First-principles data

- AlN (aluminium nitride): B3LYP bulk modulus 204 GPa; vs measured: bulk modulus = 200 GPa (polycrystal, ultrasonic)
- cubic barium metatitanate: r2SCAN+rVV10 bulk modulus 186 GPa; vs measured: bulk modulus = 200 GPa (cubic perovskite)
- Ir (iridium): PBE+D3 bulk modulus 376 GPa; vs measured: bulk modulus = 383 GPa (fcc, powder, 300 K, diamond-anvil cell x-ray diffraction)
- Ca3Al2Si3O12 garnet: r2SCAN+D3 bulk modulus 175 GPa; vs measured: bulk modulus = 171.2 GPa (cubic garnet, ceramic, ultrasonic interferometry)
- β-sodium tetrahydridoborate in P42/nmc, tetragonal: revPBE+D3 bulk modulus 22 GPa; vs measured: bulk modulus = 22.2 GPa (tetragonal)
- cubic dimagnesium germanide: optB86b-vdW bulk modulus 52 GPa; vs measured: bulk modulus = 54.6 GPa (Voigt average from measured stiffnesses)
- CeS in Fm-3m: vdW-DF2 bulk modulus 61 GPa; vs measured: bulk modulus = 82 GPa (powder, isothermal, static compression)
- chalcopyrite silver gallium disulfide: rVV10 bulk modulus 62 GPa; vs measured: bulk modulus = 66.8 GPa
- cubic aluminum monophosphide: RPBE bulk modulus 79 GPa; vs measured: bulk modulus = 95 GPa
- rock-salt YbSe in Fm-3m: DFT-HSE06 bulk modulus 49 GPa; vs measured: bulk modulus = 61 GPa (powder, high-pressure X-ray diffraction)
- δ-tungsten monocarbide: SCAN bulk modulus 415 GPa; vs measured: bulk modulus = 384 GPa (WC-type (Bh), given as compressive modulus)
- BaV2O6·H2O in P212121: r2SCAN0 bulk modulus 35 GPa
- rock-salt RbBr in Fm-3m: optB86b-vdW bulk modulus 15 GPa; vs measured: bulk modulus = 13.13 GPa (rock salt, single crystal, 295 K, isothermal, from single-crystal constants, ultrasonic pulse)
- perovskite calcium metastannate: RPBE bulk modulus 131 GPa; vs measured: bulk modulus = 163 GPa (high-pressure diffraction)
- O'3-NaNiO2 in C2/m: rVV10 bulk modulus 117 GPa; vs measured: bulk modulus = 119.6 GPa (monoclinic Jahn-Teller distorted layered, 290 K, high-pressure neutron powder diffraction)
- YBCO (Ba2YCu3O7): vdW-DF2 bulk modulus 96 GPa; vs measured: bulk modulus = 125 GPa (adiabatic; optimal oxygen content, O7-δ)